At the DFT (r2SCAN) level, Au1 Nb10 Pt1 (No. 2) shows a density of 10.32 g/cm³, a mean distance to the nearest neighbour of 2.820 Å, a lattice constant a of 5.388 Å, a lattice constant b of 6.844 Å, a lattice constant c of 7.039 Å and a mean distance from Pt to its 14 nearest neighbours of 3.034 Å.

At the DFT-PBEsol level, Ag5 Au1 Mn2 Pd3 (No. 8) shows a density of 11.28 g/cm³, a mean distance to the nearest neighbour of 2.768 Å, a lattice constant a of 8.862 Å, a lattice constant b of 3.955 Å, a lattice constant c of 10.18 Å and a β of the conventional cell of 105.9 °.

According to DFT (r2SCAN), Pb6 S1 Se4 Sn2 Te3 (No. 8) has a density of 7.436 g/cm³, a mean distance to the nearest neighbour of 2.971 Å, a lattice constant a of 28.94 Å, a lattice constant b of 4.423 Å, a lattice constant c of 7.744 Å and a β of the conventional cell of 94.93 °.

According to DFT (r2SCAN), NaLi2Lu3Rh3Sb3 (Imm2) has a density of 9.541 g/cm³, a mean distance to the nearest neighbour of 2.821 Å, a lattice constant a of 4.660 Å, a lattice constant b of 13.97 Å, a lattice constant c of 6.605 Å and a mean distance from Li to its 8 nearest neighbours of 2.840 Å.

According to hybrid DFT (HSE06), Ge4 Hf4 Ni1 Pd1 Pt2 (No. 8) has a density of 11.78 g/cm³, a mean distance to the nearest neighbour of 2.573 Å, a lattice constant a of 14.14 Å, a lattice constant b of 4.264 Å, a lattice constant c of 7.402 Å and a β of the conventional cell of 99.83 °.

At the DFT (r2SCAN) level, Ga6 In1 N4 Sb3 (No. 8) shows a density of 6.177 g/cm³, a mean distance to the nearest neighbour of 2.134 Å, a lattice constant a of 14.13 Å, a lattice constant b of 3.219 Å, a lattice constant c of 11.29 Å and a β of the conventional cell of 91.29 °.

At the DFT (r2SCAN) level, Co7 Rh1 W1 (No. 44) shows a density of 11.06 g/cm³, a mean distance to the nearest neighbour of 2.487 Å, a lattice constant a of 3.592 Å, a lattice constant b of 7.662 Å, a lattice constant c of 7.632 Å and a mean distance from Rh to its 12 nearest neighbours of 2.568 Å.

According to DFT (r2SCAN), Cu5 In2 Pd1 Sb1 Sn1 (No. 6) has a density of 8.583 g/cm³, a mean distance to the nearest neighbour of 2.564 Å, a lattice constant a of 5.336 Å, a lattice constant b of 4.274 Å, a lattice constant c of 7.585 Å and a β of the conventional cell of 90.11 °.

At the DFT (r2SCAN) level, Sr2Pt2Al3GaSi2 (C2) shows a density of 6.529 g/cm³, a mean distance to the nearest neighbour of 2.627 Å, a lattice constant a of 6.001 Å, a lattice constant b of 10.90 Å, a lattice constant c of 6.003 Å and a β of the conventional cell of 90.42 °.

At the DFT (r2SCAN) level, Ca4 Cd1 Si2 Zn1 (No. 123) shows a density of 3.377 g/cm³, a mean distance to the nearest neighbour of 3.146 Å, a mean distance from Zn to its 8 nearest neighbours of 3.134 Å and a mean distance from Cd to its 8 nearest neighbours of 3.182 Å.

At the HSE06+D3 level, As4 Au4 S3 Se1 (No. 1) shows a density of 7.834 g/cm³, a mean distance to the nearest neighbour of 2.332 Å, a lattice constant a of 5.664 Å, a lattice constant b of 5.836 Å, a lattice constant c of 8.098 Å and a mean distance from S to its 3 nearest neighbours of 2.370 Å.

According to DFT (r2SCAN), Cu4 Ge1 S3 Se1 Sn1 Te4 Zn2 (No. 8) has a density of 5.505 g/cm³, a mean distance to the nearest neighbour of 2.400 Å, a lattice constant a of 11.48 Å, a lattice constant b of 8.215 Å, a lattice constant c of 8.069 Å and a β of the conventional cell of 90.05 °.

At the DFT (r2SCAN) level, Ag1 Cu2 Li1 O4 (No. 25) shows a density of 5.654 g/cm³, a mean distance to the nearest neighbour of 1.920 Å, a lattice constant a of 2.988 Å, a lattice constant b of 5.210 Å, a lattice constant c of 5.770 Å and a mean distance from Cu to its 4 nearest neighbours of 1.917 Å.

According to DFT (r2SCAN), Pd3 Se3 Te1 (No. 8) has a density of 7.796 g/cm³, a mean distance to the nearest neighbour of 2.580 Å, a lattice constant a of 12.97 Å, a lattice constant b of 3.952 Å, a lattice constant c of 6.524 Å and a β of the conventional cell of 119.4 °.

According to DFT (r2SCAN), Ag1 Au1 Hg2 S2 (No. 2) has a density of 8.755 g/cm³, a mean distance to the nearest neighbour of 2.372 Å and a mean distance from Ag to its 2 nearest neighbours of 2.399 Å.

At the DFT (r2SCAN) level, NbPtCu2Ni2 (Imm2) shows a density of 11.79 g/cm³, a mean distance to the nearest neighbour of 2.483 Å, a lattice constant a of 4.720 Å, a lattice constant b of 4.763 Å, a lattice constant c of 6.670 Å and a mean distance from Cu to its 6 nearest neighbours of 2.363 Å.

According to DFT (r2SCAN), LaMnO3 (R-3c) has a density of 6.711 g/cm³, a mean distance to the nearest neighbour of 2.076 Å, a lattice constant a of 5.567 Å, a lattice constant c of 13.38 Å and a mean distance from Mn to its 6 nearest neighbours of 1.987 Å. In experiments on it, the density is 6.785 g/cm³ (trigonal R-3c, polycrystal, XRD Rietveld) and a = 5.523, c = 13.365 Å (powder XRD).

According to DFT (r2SCAN), Cs4La4Bi4SeS (Cmmm) has a density of 5.330 g/cm³, a mean distance to the nearest neighbour of 3.249 Å, a lattice constant a of 8.042 Å, a lattice constant b of 19.60 Å, a lattice constant c of 8.042 Å and a mean distance from S to its 4 nearest neighbours of 2.803 Å.

According to hybrid DFT (HSE06), Lu4 O7 S1 (No. 8) has a density of 8.652 g/cm³, a mean distance to the nearest neighbour of 1.983 Å, a lattice constant a of 13.73 Å, a lattice constant b of 3.673 Å, a lattice constant c of 7.330 Å and a β of the conventional cell of 118.8 °.

According to r2SCAN+D3(BJ), H1 S1 Se1 V1 (No. 6) has a density of 4.812 g/cm³, a mean distance to the nearest neighbour of 2.129 Å, a lattice constant a of 5.502 Å, a lattice constant b of 3.179 Å, a lattice constant c of 6.654 Å and a β of the conventional cell of 104.9 °.

According to DFT (r2SCAN), Ti4Pd2Si3Ge (Amm2) has a density of 6.229 g/cm³, a mean distance to the nearest neighbour of 2.456 Å, a lattice constant a of 3.780 Å, a lattice constant b of 8.909 Å, a lattice constant c of 8.885 Å and a mean distance from Si to its 9 nearest neighbours of 2.568 Å.

According to DFT-PBEsol, As4 Cd3 Cs4 Zn1 (No. 121) has a density of 5.713 g/cm³, a mean distance to the nearest neighbour of 2.972 Å, a lattice constant a of 6.435 Å, a lattice constant c of 17.32 Å, a mean distance from Cd to its 4 nearest neighbours of 2.778 Å and a mean distance from Zn to its 4 nearest neighbours of 2.669 Å.

According to hybrid DFT (HSE06), S2 Se1 Te3 Zn6 (No. 8) has a density of 5.132 g/cm³, a mean distance to the nearest neighbour of 2.463 Å, a lattice constant a of 13.65 Å, a lattice constant b of 4.132 Å, a lattice constant c of 11.62 Å and a β of the conventional cell of 115.0 °.

At the DFT (r2SCAN) level, Au7 Ge6 Pd1 Sn2 Sr4 (No. 121) shows a density of 9.407 g/cm³, a mean distance to the nearest neighbour of 2.768 Å, a lattice constant a of 6.373 Å, a lattice constant c of 21.81 Å, a mean distance from Pd to its 4 nearest neighbours of 2.557 Å and a mean distance from Au to its 4 nearest neighbours of 2.673 Å.

According to DFT (r2SCAN), Ag1 Cu1 Hf1 Rb2 Te4 (No. 21) has a density of 5.640 g/cm³, a mean distance to the nearest neighbour of 2.931 Å, a lattice constant a of 6.482 Å, a lattice constant b of 14.97 Å, a lattice constant c of 6.256 Å and a mean distance from Cu to its 4 nearest neighbours of 2.650 Å.

According to DFT-PBEsol, Al4 Mn8 Ta3 Ti1 (No. 221) has a density of 9.137 g/cm³, a mean distance to the nearest neighbour of 2.555 Å, a lattice constant a of 5.914 Å, a mean distance from Ti to its 8 nearest neighbours of 2.550 Å and a mean distance from Ta to its 8 nearest neighbours of 2.565 Å.

According to DFT (r2SCAN), Al2 Ga2 Ir3 Pt1 Zr4 (No. 44) has a density of 10.62 g/cm³, a mean distance to the nearest neighbour of 2.602 Å, a lattice constant a of 4.360 Å, a lattice constant b of 12.65 Å, a lattice constant c of 7.542 Å and a mean distance from Pt to its 11 nearest neighbours of 2.901 Å.

According to DFT (r2SCAN), Hf5 N6 Zr1 (No. 174) has a density of 11.59 g/cm³, a mean distance to the nearest neighbour of 2.192 Å, a lattice constant a of 5.395 Å, a lattice constant c of 6.069 Å, a mean distance from Zr to its 3 nearest neighbours of 2.259 Å and a mean distance from Hf to its 3 nearest neighbours of 2.206 Å.

According to DFT (r2SCAN), Hf2 Nb1 Si4 Ta3 W2 (No. 6) has a density of 12.62 g/cm³, a mean distance to the nearest neighbour of 2.600 Å, a lattice constant a of 6.179 Å, a lattice constant b of 5.067 Å, a lattice constant c of 6.191 Å and a β of the conventional cell of 90.10 °.

At the DFT-PBEsol level, Cu2 Mn1 Zn2 Zr1 (No. 44) shows a density of 8.008 g/cm³, a mean distance to the nearest neighbour of 2.579 Å, a lattice constant a of 4.915 Å, a lattice constant b of 4.931 Å, a lattice constant c of 6.912 Å and a mean distance from Zn to its 6 nearest neighbours of 2.457 Å.

According to DFT (r2SCAN), Ta5V4Mo (Cm) has a density of 12.58 g/cm³, a mean distance to the nearest neighbour of 2.673 Å, a lattice constant a of 13.05 Å, a lattice constant b of 4.484 Å, a lattice constant c of 5.479 Å and a β of the conventional cell of 97.55 °.

At the DFT (r2SCAN) level, Cr3 Mn2 O16 V1 W2 (No. 44) (remark: not the ground state) shows a density of 6.312 g/cm³, a mean distance to the nearest neighbour of 1.904 Å, a lattice constant a of 6.402 Å, a lattice constant b of 6.496 Å, a lattice constant c of 11.90 Å and a mean distance from Cr to its 6 nearest neighbours of 1.973 Å.